Computed values

We ran PBE+U on EuAg2Sn3Sb (Pnma) and found that its volume is 26 Å³ per atom.
When ordered Zr₀.₅Ti₀.₅Si (Pmn2₁) is calculated with PBEsol, the volume is 16 Å³ per atom.
When cubic perovskite lead metastannate is calculated with PET-OMAD-S (machine-learned potential), the volume is 14 Å³ per atom. In the lab, PbSnO3 (Fd-3m) shows a volume of 15.39 Å³/atom (diffraction).
When Sr₂NbWO₆ (P4/m) (under an applied pressure of 12 GPa) is calculated with LDA, the volume is 12 Å³ per atom.
We ran WC on α-aluminium hydride (under an applied pressure of 4.5 GPa) and found that its volume is 7 Å³ per atom. When AlH3 (Pnnm) at ambient pressure is measured, the volume is 9.52 Å³/atom (293 K, diffraction).
We ran PBE on L10-ordered MnGa and found that its volume is 13 Å³ per atom.
We ran PBEsol on ordered Si₁.₅Ge₀.₅C (P3m1) (under an applied pressure of 6 GPa) and found that its volume is 12 Å³ per atom.
We ran PBE on HfSiC₂ (P6₃mc) and found that its volume is 13 Å³ per atom.
We ran MACE-MPA-0 (machine-learned potential) on Ba₃Al₂TiO₈ (Cm) and found that its volume is 16 Å³ per atom.
We ran PBE on Na (Im-3m) and found that its volume is 37 Å³ per atom. Experimentally, it has a volume of 39.49 Å³/atom (293 K, diffraction).
We ran PBEsol on calcium sulphate (CaSO₄) (F4̄3m) and found that its volume is 25 Å³ per atom. In the lab, CaSO4 (Cmcm) shows a volume of 12.76 Å³/atom (diffraction).
We ran GFN1-xTB (tight binding) on ordered In₀.₅Ga₀.₅N (P4/mmm) and found that its volume is 13 Å³ per atom.